First-principles data

We ran DFT (PBEsol) on Li₄NH (110) in I4₁/a (8.5 Å thick layer) and found that its conduction band minimum below the vacuum level is 1.62 eV.

When hcp Mg is calculated with WC (remark: doubtful), the average DOS within approximately ±0.4 eV of the Fermi level is 0.361 states/eV per atom.

When Bi₈PdPt₃ in R3̄ is calculated with DFT (PBEsol) (remark: doubtful: it includes the strain energy of another functional's geometry), the E_form is -0.23 eV atom⁻¹.

When AlZnV₂ (110) in P4/mmm (5.5 Å thick layer) is calculated with DFT (PBE), the WF is 3.70 eV.

When neutral interstitial aluminum in Bi₂AlGa in P3m1 (36-atom simulation cell) is calculated with DFT (PBEsol) (remark: doubtful), the average DOS within approximately ±0.4 eV of the Fermi level is 0.149 states/eV per atom.

When NbS2Cl2 (C2/m) is measured, the volume is 21.90 Å³/atom (diffraction). We ran PBE+D3(BJ) on NbS₂Cl₂ in C2/m and found that its volume is 21.0 Å³/atom.

When the (001) surface of Na4IrO4 in I4/m (9.5 Å film) is calculated with DFT (PBE) (remark: doubtful), the surface energy is 0.71 J/m².

When SiO2 (quartz, P3121) is measured, the mean surface energy is 0.78 J/m² (powder). When the (0001) surface plane of low quartz (SiO₂) (5.5 Å thick layer) is calculated with SevenNet-l3i5 (machine-learned potential), the surface energy is 2.20 J/m².

When a free-standing 2D crystal of β-GaS (layer count 1) is calculated with rev-vdW-DF2, the conduction band minimum below the vacuum level is 3.98 eV.

When a neutral phosphorus-site vacancy (site 2 of 2) in In₄P₃Sb in I4̄2m (32-atom simulation cell) is calculated with DFT (PBEsol) (remark: doubtful), the M_tot per cell is 0.323 μ_B and the max. atomic spin moment m_s is 0.021 μ_B.

When Al₆Sr₄O₁₃ in I4̄3m is calculated with PBE0@PBE, the computed energy band gap is 5.73 eV.

We ran PET-OMAD-S (machine-learned potential) on Ga₂Zr₃ (100) in P4/mbm (10.9 Å thick layer) and found that its surface energy is 2.00 J/m².

When LaRhGe3 in Fmm2 (under +1.2% of biaxial strain in the (110) plane (on the ordered crystal's own axes)) is calculated with AM05, the average DOS within approximately ±0.4 eV of the Fermi level is 0.333 states/eV per atom.

We ran DFT (r2SCAN) on a free-standing 2D crystal of Zr₂S₃Se (remark: doubtful) and found that its E_vac − E_VBM is 6.33 eV.

We ran DFT (PBEsol) on a neutral germanium-site vacancy (site 6 of 6) in Ge₃Si in P3m1 (32-site supercell, μ_Ge at the Ge-rich limit) (remark: doubtful) and found that its E_f is 2.35 eV.

We ran SCAN on half-Heusler TaFeSb in F-43m (remark: doubtful: it includes the strain energy of another functional's geometry) and found that its E_form is -0.29 eV atom⁻¹.

When Ni₂GeSi (001) in P2₁/m (11.3 Å thick layer) is calculated with DFT (r2SCAN), the average DOS within approximately ±0.2 eV of the Fermi level is 0.408 states/eV per atom.

When Nb3MoCo8 in P-4m2 is calculated with DFT (PBE), the mass per unit volume is 9.313 g cm⁻³, the mean nearest-neighbour distance is 2.486 angstrom, the unit-cell parameter a is 4.743 angstrom, the c-axis lattice parameter is 6.707 angstrom, the average distance between Nb and its 16 nearest neighbours is 2.817 angstrom and the average distance between Mo and its 16 nearest neighbours is 2.798 angstrom.

We ran HSE06+D3(BJ) on Y₃LaO₆ (112̄0) in P3m1 (5.6 Å thick layer) and found that its conduction band minimum below the vacuum level is 1.14 eV.

When Pb2TeSe in P4/mmm is calculated with MACE-MPA-0 (machine-learned potential), the formation energy referenced to the Fm3̄m phases of PbTe and PbSe is 35.94 meV atom⁻¹.

We ran PBE+D3(BJ) on antimony at the tin position in SnTiS₃Se in P3m1 (1 of 4 replaced) (remark: doubtful: the moment doesn't fit the electron count, so bands are partly filled on this k-mesh) and found that its computed E_LUMO − E_HOMO is 0.000 eV.

We ran DFT (PBEsol) on I substituting for Te in Zn2SeTe in P3m1 (1 in 9) and found that its unit-cell parameter a is 4.161 angstrom, its c-axis lattice parameter is 6.797 angstrom, its average of the 4 shortest interatomic distances from the doping site is 2.809 angstrom and its volume change per atom is 1.480 %.

When the (0001) surface of Sn in P63/mmc (7.7 Å film, hydrogen-capped) is calculated with DFT (PBE), the surface formation energy with respect to the bulk and H₂ molecules is 0.368 J/m².

When a neutral O interstitial in HfZrSi2O8 in I-4m2 (36-atom cell, from the pure elements) is calculated with WC (remark: doubtful: it includes the strain energy of another functional's geometry), the E_f is 1.95 eV.

When HfSiTe4 in Cmc21 is calculated with vdW-DF-cx (remark: doubtful: it includes the strain energy of another functional's geometry), the E_form is -0.44 eV atom⁻¹.

When a neutral oxygen-site vacancy (site 2 of 8) in ZnMgO₂ in Cm (32-atom cell, μ_i = μ_i(pure element)) is calculated with DFT (LDA) (remark: doubtful: it includes the strain energy of another functional's geometry), the E_f is 6.09 eV.

We ran WC on AuPt (112̄0) in P6̄m2 (7.0 Å thick layer) (remark: doubtful: it includes the strain energy of another functional's geometry) and found that its surface energy is 1.80 J/m².

We ran DFT (r2SCAN) on Ga₆NaK₃ in I4mm and found that its maximum zone-centre phonon frequency ω_max of the modelled cell is 284.5 cm⁻¹.

When a neutral Zr-on-Ir antisite in Zr2Ir in I4/mcm (24-atom cell) is calculated with DFT (r2SCAN), the mean outward relaxation of the nearest neighbours around the defect is 0.076 angstrom and the maximum atomic displacement in the host lattice is 0.089 angstrom.

We ran r2SCAN+D3(BJ) on GaInNAs (112̄0) in P3m1 (3.6 Å thick layer) and found that its E_vac − E_VBM is 5.38 eV.

When Nb₃TaPN₃ in Pm is calculated with DFT (r2SCAN), the unit-cell parameter a is 5.299 angstrom, the b lattice parameter is 3.052 angstrom and the c-axis lattice parameter is 5.993 angstrom.

We ran RPBE on a sheet of PbCl2 and found that its E_vac − E_VBM is 7.20 eV.